Calculated properties

tetragonal lanthanum palladium zinc germanide (LaPdZnGe<sub>2</sub>) [I-4m2, tetragonal] by HSE06 -> volume 19.3 Å³ per atom
cubic ordered Sc<sub>3</sub>Si<sub>0.5</sub>Ge<sub>0.5</sub>C [Fm-3m, cubic] by HSE03 -> volume 17.3 Å³ per atom
hexagonal Sr-Pd-Au compound SrPd<sub>3</sub>Au<sub>2</sub> [P6/mmm, hexagonal] by PET-OMat-S (machine-learned potential) -> volume 20.2 Å³ per atom
Sn3Se4Te2 [P-3m1] by BEEF-vdW -> volume 31.4 Å³ per atom
tetragonal ordered Hf<sub>0.5</sub>Zr<sub>0.5</sub>SiAs [P4mm, tetragonal] by PBEsol -> volume 17.4 Å³ per atom
cubic Pd-Ag-Zn compound PdAgZn<sub>2</sub> [Fm-3m, cubic] by AM05 -> volume 14.3 Å³ per atom
monoclinic ordered In<sub>0.25</sub>Ga<sub>0.5</sub>Al<sub>0.25</sub>Sb [C2/m, monoclinic] by vdW-DF-C09 -> volume 25.2 Å³ per atom
trigonal hafnium tin sulfide (Hf<sub>2</sub>SnS<sub>6</sub>) [P-3m1, trigonal] by LDA -> volume 21.1 Å³ per atom
cubic molybdenum silicide (MoSi) [Pm-3m, cubic] by LDA -> volume 13.5 Å³ per atom
tetragonal Nb-Co compound Nb<sub>2</sub>Co [I4/mcm, tetragonal], (110) plane strained biaxially by +3% by r²SCAN+rVV10 -> volume 15.6 Å³ per atom
Cd2ZnS2Te [P3m1] by HSE06 -> volume 26.6 Å³ per atom
monoclinic niobium pentoxide [P2<sub>1</sub>/m, monoclinic] by CHGNet 0.3.0+D3(BJ) (machine-learned potential) -> volume 12.5 Å³ per atom [observed: Nb2O5 (C2/c): volume = 11.91 Å³/atom (diffraction)]
orthorhombic Ru-Rh-Pt-Al compound RuRhPtAl<sub>3</sub> [Amm2, orthorhombic], (001) plane strained biaxially by -3% by PET-OMAD-S (machine-learned potential) -> volume 12.9 Å³ per atom
layered hexagonal MgMoN<sub>2</sub>, (0001) plane strained biaxially by +1% by SevenNet-0+D3(BJ) (machine-learned potential) -> volume 9.8 Å³ per atom [observed: unstrained MgMoN2 (P63/mmc): volume = 9.68 Å³/atom (298 K, diffraction)]
rhombohedral Cr-Ru-In compound CrRu<sub>2</sub>In [R-3m, rhombohedral] by HSE06 (remark: not the ground state; doubtful) -> volume 15.1 Å³ per atom
trigonal cesium gold sulfide (CsAu<sub>3</sub>S<sub>2</sub>) [P-3m1, trigonal] by MS1 -> volume 31.9 Å³ per atom [observed: volume = 28.11 Å³/atom (diffraction)]